According to HSE06, Cu₁₆Zn₇MnSn₈Se₂₄S₈ (space group P1) has a calculated E_g of 0.88 eV.
According to r²SCAN, the (110) surface of Sc₆Co₂Al (space group Immm) has an E_surf of 1.39 J/m^2.
At the r²SCAN level, the (010) surface of YFe₆Ga₆ (space group Immm) shows a DFT-r2SCAN adsorption energy of atomic hydrogen of -0.89 eV, a DFT-r2SCAN adsorption energy of atomic nitrogen of -0.37 eV and an E_ads(H) − E_ads(N) (r2SCAN) of -0.52 eV.
At the r2SCAN+rVV10 level, La₇CuBr₁₂ (space group R3̄) shows a calculated E_g of 0.00 eV.
According to r²SCAN, the (0001) surface of PdGe₆₄ (space group R3̄m) has an E_surf of 1.17 J/m^2.
At the r2SCAN+rVV10 level, Cd₂NiTeO₆ (space group P2₁/c) shows a net spin moment of 0.00 μ_B/atom.
According to r²SCAN, Ca3Cr2O7 (space group Cmc21) has a modulus of elasticity in shear of 83 GPa and an E of 214 GPa.
According to r²SCAN, MgZr₂N₃ (space group Pnma) has an atomic volume of 11.6 Å3/atom.
According to r2SCAN+D4, Ga₂(SO₄)(TeO₃)(OH)₂ (space group P2₁/m) has a modulus of elasticity in shear of 30 GPa and an E of 78 GPa.
According to r²SCAN, the (201̄) surface of Sc₂RuSi₂ (space group C2/m) has a work function of 3.24 eV.
According to r²SCAN, TaPd₁₂In₃ (space group P4/mmm) has a net spin moment of 0.00 μ_B/atom.
According to r2SCAN+rVV10, Sc₃SbTe₂ (space group R3̄m) has a weighted surface energy of the Wulff shape of 0.88 J/m^2, a largest {hkl} Wulff area fraction of 46 %, an equilibrium crystal shape (ECS) flatness of 1, an equilibrium crystal shape (ECS) elongation of 1.13, a sphericity (Wulff construction) of 0.92 and a formation energy ΔE_f for a 5 nm crystallite of -1.131 eV per atom.
According to r²SCAN, Al₁₆Ti₇TcO₄₀ (space group Fmm2) has an E_f of -3.20 eV per atom.
According to r²SCAN, NbMo₄ (space group C2/m) has an atomic volume of 16.1 Å3/atom.
At the r2SCAN+rVV10 level, P (space group C2/m) (remark: no self-trapped carrier was found) shows a self-trapping energy for holes of 0.00 eV.
According to r²SCAN, ordered ZnSe₀.₇₅S₀.₂₅ (space group P4̄3m) has a modulus of elasticity in shear of 31 GPa and an E of 81 GPa.
According to r2SCAN+rVV10, the (510) surface of Cr₂Rh₃ (space group Cmcm) has a work function of 4.62 eV.
At the r2SCAN+rVV10 level, the (101) surface of Bi24NbSb7S48 (space group P1) (remark: may be polar) shows an E_surf of 0.34 J/m^2.
According to r²SCAN, Ni2MnTe3 (space group P21/m) has a minimum anti-site pair energy of 0.46 eV.
At the r²SCAN level, Zr₈N₅ (space group C2/m) shows a density ρ of 6.86 g/cm³, an energy above the convex hull of competing phases of 33 meV atom⁻¹, a cohesive energy (E_coh) of 6.87 eV per atom and a N(E_F) of 0.45 per eV per atom.
According to HSE06, LuAg₂GaAl₈S₁₆ (space group I4̄m2) has a net spin moment of 0.00 μ_B/atom.
At the r²SCAN level, S in an interstitial position in α-MgPd₃ shows a S–host binding energy for a single guest atom of 0.22 eV, a lattice volume expansion due to a single sulfur interstitial of 23.8 Å^3 and a ΔM_tot of the cell on adding one S atom of 0.00 μB.
At the r²SCAN level, the (100) surface of chalcopyrite ZnSiSb₂ shows an adsorption energy of intact H₂O (r²SCAN) of -0.52 eV.
At the HSE06 level, BaZn(BO₃)F (space group P6̄) shows a calculated E_g of 5.47 eV. When it is measured, the optical gap is 5.56 eV (UV cut-off).